DFT results

formula, symmetry, system, expt., theory, remark, result
YBrCl2, "P1, No. 1", -, -, rVV10, doubtful: it relaxed to a cell whose proportions differ from the given one's by over 8%, theoretical smallest direct gap 3.910 eV
CuBiZrS4, Imma, at 2 GPa, -, HSE, -, theoretical smallest direct gap 1.048 eV
MgSr4Te5, "R-3m, No. 166", in the unit cell of Ca4MgTe5, -, GAM, -, theoretical smallest direct gap 2.249 eV
BaRbF3, "R3c, No. 161", -, -, PBE0+SOC, -, theoretical smallest direct gap 8.226 eV; shear modulus (Hill average) 12.01 GPa; Young's modulus (Hill average) 31.86 GPa; elastic constant C11 53.30 GPa; elastic constant C12 29.01 GPa; elastic constant C13 22.99 GPa
scandia, "R-3, No. 148", -, Sc2O3 (Ia-3): band gap = 6.0 eV (approximate), evGW@r²SCAN, -, theoretical smallest direct gap 7.644 eV
Bi2Ca2Ba, "P-3m1, No. 164", -, -, SCAN, -, theoretical smallest direct gap 1.494 eV
FePTe, P21/c, -, -, B1WC, -, theoretical smallest direct gap 1.932 eV
Sc2B3N5, "I-4m2, No. 119", at 2 gigapascals, -, HSE, -, theoretical smallest direct gap 1.256 eV
CdAsO2Cl, P21/m, -, -, GGA-PBEsol, -, theoretical smallest direct gap 2.865 eV
Hg3Cd3SeTe5, "Pmm2, No. 25", -, -, PBE0, -, theoretical smallest direct gap 1.145 eV
AlHBr, "Immm, No. 71", in the unit cell of TlHBr, -, r²SCAN, -, theoretical smallest direct gap 2.229 eV
BiKSTe, "R3m, No. 160", -, -, GGA-PBEsol, -, theoretical smallest direct gap 1.399 eV
Al6P3As2Sb, "Pmm2, No. 25", in the unit cell of Ga6P3As2Sb, -, HSEsol, -, theoretical smallest direct gap 1.499 eV
In2GeTe, I-42d, -, -, HISS, -, theoretical smallest direct gap 0.792 eV; hole mass (harmonic mean over directions) 0.107 m_e
VCu2RbS4, "Ama2, No. 40", +4.5% shear deformation between [100] and [010], unstrained VCu2RbS4 (Ama2): band gap = 1.45 eV (optical measurement), BLYP, -, theoretical smallest direct gap 1.251 eV
Pb3SnSTeSe2, "Pmm2, No. 25", -, -, HSE, -, theoretical smallest direct gap 0.712 eV
Ga2AgLiTe4, "I-4, No. 82", -, -, vdW-DF3-opt1, -, theoretical smallest direct gap 0.963 eV
HgLi2Br4, "I-42m, No. 121", -, -, M06, -, theoretical smallest direct gap 4.306 eV
CsPdBr3, C2/m, "+4.5% biaxial strain in the (100) plane, other dimensions held", -, HSE, -, theoretical smallest direct gap 2.653 eV
TaLiN2, "I-42d, No. 122", -, -, HSE, -, theoretical smallest direct gap 3.513 eV; hole mass (harmonic mean over directions) 1.506 m_e; shear modulus (Hill average) 46.62 GPa; Young's modulus (Hill average) 117.2 GPa; elastic constant C11 113.5 GPa; elastic constant C12 40.05 GPa
SrBiS2Cl, C2/m, on the lattice of CaBiS2Cl, -, r²SCAN, -, theoretical smallest direct gap 2.534 eV
AlPtTa, "F-43m, No. 216", "uniaxial strain ∥ [110]: -3.6%, transverse dimensions constant", -, r²SCAN, -, theoretical smallest direct gap 0.423 eV
CdPbS2, R3m, on the lattice of CdHgS2, -, r²SCAN+SOC, -, theoretical smallest direct gap 1.313 eV
LiRbGeF6, "P312, No. 149", in the unit cell of CsLiGeF6, -, HSE, -, theoretical smallest direct gap 8.392 eV
SnAlCuSe4, "I-4, No. 82", "(001) biaxial strain, ε = -1%", -, DD-RSH-CAM, -, theoretical smallest direct gap 2.091 eV
magnesium boron nitride, "P4/mmm, No. 123", -, -, LDA, -, theoretical smallest direct gap 0.494 eV
ScLuRb2S4, "P2/m, No. 10", -, -, r²SCAN+D3(BJ)-ATM, -, theoretical smallest direct gap 2.262 eV
chlorine azide, "Cmc21, No. 36", at 4 gigapascals, -, HSE06+D3, -, theoretical smallest direct gap 3.548 eV
Mo2YLaN6, "Pm, No. 6", -, -, M06-HF, -, theoretical smallest direct gap 7.928 eV
Al6P5As, "P-4m2, No. 115", uniaxial strain ε = +0.8% along [001], -, HSE, -, theoretical smallest direct gap 2.233 eV
PZO, "R-3c, No. 167", in the unit cell of BaZrO3, -, HSE, doubtful: two programs disagree under PBEsol, theoretical smallest direct gap 3.776 eV
Cd4SnSe5, "I-4, No. 82", "(001) biaxial strain, ε = +3%", -, LDA, -, theoretical smallest direct gap 1.508 eV